The (11-20) surface of ScTlSe2 in R-3m (3.9 Å film) was studied in LAK, where its E_vac − E_VBM equals 5.82 eV.
Within DFT (PBE), trigonal Ta3MoW2N6 in P3 (remark: doubtful: it includes the strain energy of another functional's geometry) is found to have a mixing energy relative to TaMoN2 and TaWN2 in the P-6 structure of -4.165 meV per atom.
KIn2Ga2 in I4/mmm was studied in DFT (r2SCAN), where its density of electronic states g(E) within roughly 0.4 eV on either side of the Fermi level equals 0.280 states/eV per atom.
Within PBE+U, Sb_Ti in ilmenite MgTiO3 (1 in every 8 substituted) is found to have a total spin magnetic moment of the cell of 0.999 Bohr magnetons and a largest local spin magnetic moment μ_spin of 0.211 Bohr magnetons.
Within DFT (r2SCAN), the rhombohedral InGaMgO4(11-20) surface in R3m (5.0 Å thick) (remark: doubtful: it includes the strain energy of another functional's geometry) is found to have a surface formation energy of 1.40 J/m2.
rhombohedral SnZnS2 in R3m was studied in PBE0@PBE, where its theoretical minimum direct band gap equals 2.203 eV.
Within PET-OMat-S (machine-learned potential), TiTaGeSi3 in C2 is found to have an atomic volume of 14.9 Å³/atom.
orthorhombic Fe2CoPt3Ni2 in Fmm2 was studied in PET-OMat-S (machine-learned potential), where its formation enthalpy equals -0.10 eV/atom.
trigonal CdZnTe2 in P3m1 was studied in DFT (r2SCAN), where its lattice parameter a equals 4.461 angstrom and its length of lattice vector c equals 7.390 angstrom.
Within DFT (r2SCAN), cubic Cr3Si in Pm-3n is found to have a formation enthalpy of -0.15 eV/atom. Measurements on it find a formation enthalpy of -33 kcal/mol (298 K).
Neutral V_Rb (site 2 of 8) in triclinic Rb in P1 (24 atoms/cell) was studied in DFT (PBE), where its mean outward relaxation of the nearest neighbours around the defect equals -0.148 angstrom and its largest atomic shift in the host crystal equals 0.517 angstrom.
α-GeSe in Pnma was studied in rev-vdW-DF2, where its atomic volume equals 23.6 Å³/atom. Experiment gives it a volume of 22.91 Å³/atom (diffraction).
The (001) surface of MoSi in P213 (7.3 Å film) was studied in DFT (LDA) (remark: doubtful: it includes the strain energy of another functional's geometry), where its surface formation energy equals 2.62 J/m2.
Within DFT (PBEsol), a (11-20) surface slab of Ca2N (ca. 9 Å thick, outermost calcium exchanged for barium) is found to have an average distance from each atom to its closest neighbor of 2.351 angstrom and a separation of the outermost nuclei along the surface normal of 7.764 angstrom.
Neutral V_Ge (next to 4 Hf, 2 Si and 2 Ti) in monoclinic HfTiSi3Ge in Cm (supercell size: 24 atoms, reference: pure elements) was studied in DFT (PBEsol), where its E_f equals 1.12 eV.
A 2D sheet of HfSn2Te5Se was studied in DFT (LDA) (remark: doubtful), where its WF equals 5.40 eV.
the trigonal SnSi3(11-20) surface in P3m1 (8.0-Å-thick slab passivated with hydrogen) was studied in DFT (LDA), where its theoretical bandgap equals 1.40 eV.
hexagonal MgMn6AlGa2As3 in P-6m2 was studied in PET-OMat-S (machine-learned potential), where its formation enthalpy equals -0.19 eV/atom.
monoclinic LaY3Sc4O12 in Pm was studied in DFT (PBEsol), where its average distance from La to its 8 nearest neighbors equals 2.573 angstrom and its average distance from Y to its 8 nearest neighbors equals 2.477 angstrom.
trigonal Hf2TiC3 in P-3m1 was studied in DFT (PBEsol), where its formation enthalpy equals -0.96 eV/atom.
the orthorhombic TiNbSi4(110) surface in F222 (4.1 Å thick) was studied in SevenNet-0 (machine-learned potential), where its surface formation energy equals 1.51 J/m2.
the monoclinic HfTiGe2Si2(100) surface in C2 (8.7 Å thick) was studied in PET-OMat-S (machine-learned potential), where its surface formation energy equals 1.44 J/m2.
Within PET-OMat-S (machine-learned potential), trigonal AgInS2 in P3m1 is found to have an atomic volume of 25.5 Å³/atom. In the lab, AgInS2 (R-3m) shows a volume of 19.76 Å³/atom (diffraction).
Within DFT (PBE), the orthorhombic GeSiO4(010) surface in Cmmm (9.2 Å thick) (remark: doubtful: it includes the strain energy of another functional's geometry) is found to have a surface formation energy of 1.04 J/m2.